- 1T-SnSe2, uniaxially strained by +2% along [0001]: rev-vdW-DF2 E_strained − E_unstrained 0.676 meV atom⁻¹, axial stress under uniaxial loading (tensile positive) 0.437 GPa
- Mg4Hg2S3Se3 (space group P3m1): PBEsol bulk modulus B 53 GPa
- TiO (space group P-6m2): HSE06 volume 9.5 Å^3/atom [experimental value: TiO (Fm-3m): volume 9.89 Å³/atom (diffraction)]
- HfSi2C3 (space group Pmm2): PBEsol lowest zone-center optical phonon frequency (negative if imaginary) 70.46 cm-1, average κL at 300 K 35.18 W/mK, direction-averaged lattice contribution to the thermal conductivity at 300 K with every element isotopically pure 36.98 W/mK
- PbMn2BaGe (space group Cmcm): optB88-vdW (remark: not the ground state; doubtful: it includes the strain energy of another functional's geometry) enthalpy of mixing ΔH_mix from the I4/mmm end members BaMn2Ge2 and BaMn2Pb2 22.69 meV atom⁻¹
- graphite (C) (space group P63/mmc), +2% uniaxial strain along [1-100]: rVV10 volume 9.0 Å^3/atom [experimental value: unstrained C (P63/mmc): volume 8.82 Å³/atom (diffraction)]
- MgPt4AgSb (space group P4/mmm): LDA calculated band-gap energy 0.00 eV
- GaSiCN (space group P3m1): HSE06 calculated band-gap energy 4.14 eV
- Be3ZnSe4 (space group P-43m), at 8 GPa: PET-OMAD-S (machine-learned potential) average κL at 300 K 34.99 W/mK, direction-averaged lattice contribution to the thermal conductivity at 300 K with every element isotopically pure 40.00 W/mK
- W2TiTa (space group Imm2): MS2 heat of formation -0.05 eV/atom
- Sc3SiC (space group Pm-3m): HSE06 average DOS within approximately ±0.2 eV of the Fermi level 0.350 states/eV per atom
- BiScAs2Se4Te2 (space group Cm): HSE06+D3(BJ) (remark: doubtful: it includes the strain energy of another functional's geometry) enthalpy of mixing ΔH_mix from the Cm end members ScAs3Se4Te2 and ScBi3Se4Te2 0.515 meV atom⁻¹
- Al2GaN2P (space group P3m1): HSE06 (remark: doubtful: it includes the strain energy of another functional's geometry) heat of formation -0.62 eV/atom
- HfAs (space group P4/nmm): WC average DOS within approximately ±0.2 eV of the Fermi level 0.446 states/eV per atom, mean Fermi speed 6.296 10⁵ m/s
- Ag3Zn3Au2La4 (space group Fmm2): rMS-RPBEl (remark: doubtful: it includes the strain energy of another functional's geometry) heat of formation -0.52 eV/atom
- TiTaSiC3 (space group P3m1): optB88-vdW heat of formation -0.12 eV/atom
- Zn4SSe2Te (space group I-42m), uniaxially strained by -3% along [001]: r2SCAN+rVV10+SOC volume 22.7 Å^3/atom
- Ga4Pt2MgSr (space group Amm2): r²SCAN volume 18.9 Å^3/atom
- Mg4Cd2Te3S3 (space group P1): PET-OMAD-S+D3(BJ) (machine-learned potential) arithmetic mean of the Voigt and Reuss shear moduli 13.49 GPa, modulus of elasticity (Hill average) 37.08 GPa, Poisson's ratio νH in the Hill approximation 0.374, polycrystalline longitudinal sound velocity 4.040 km s⁻¹, transverse elastic wave velocity in the polycrystal 1.814 km s⁻¹, Debye temperature ΘD from the average sound velocity 203.0 K
- Ga2Ir2YMg (space group P-3m1): r²SCAN lowest zone-center optical phonon frequency (negative if imaginary) 75.34 cm-1
- Ir2ZrCa (space group P4/mmm): PET-OMat-S (machine-learned potential) (remark: without LO-TO splitting) maximum zone-center phonon frequency (no LO-TO splitting) 257 cm-1
- CaNaP (space group P4/nmm): rMGGAC (remark: doubtful) reciprocal of the direction-averaged inverse hole effective mass 0.571 mₑ
- NiTiGe (space group P-6m2), fixed TiIrGe cell: HSE06 (remark: doubtful) maximum site-projected spin moment 0.504 μB
- InHCl (space group I4/mmm), 2 GPa: r2SCAN-L volume 21.5 Å^3/atom
- Hg3NI3 (space group Pm): r²SCAN (remark: doubtful: the gap is so narrow that the bands may be inverted) electron effective mass m* 0.19 mₑ
- Ga6HfSc (space group P4/mmm): LDA (remark: doubtful) average DOS within approximately ±0.2 eV of the Fermi level 0.237 states/eV per atom
- AlInCaCl4F2 (space group C2): r2SCAN+rVV10 enthalpy of mixing ΔH_mix from the P312 end members CaInAlF6 and CaInAlCl6 -24.28 meV atom⁻¹
- Ga2S2Se (space group Imm2): r²SCAN heat of formation -0.78 eV/atom
- ZrTiV4 (space group F-43m): PET-OMat-S (machine-learned potential) (remark: without LO-TO splitting) maximum zone-center phonon frequency (no LO-TO splitting) 279 cm-1
- SnZrHfS6 (space group Cm), (001) biaxial strain, ε∥ = +2%, ε⊥ = 0: HSE06+D3(BJ) calculated band-gap energy 1.23 eV
- Cd8S2Te3Se3 (space group P1): r²SCAN volume 30.2 Å^3/atom
- In2AlGaTe6 (space group P1): PBEsol density 5.508 g/cm³, ⟨dNN⟩ 2.642 Å, cell parameter a 7.378 Å, length of lattice vector b 7.378 Å, lattice constant c 7.426 Å, mean first-shell distance ⟨R⟩ for the Te site 2.730 Å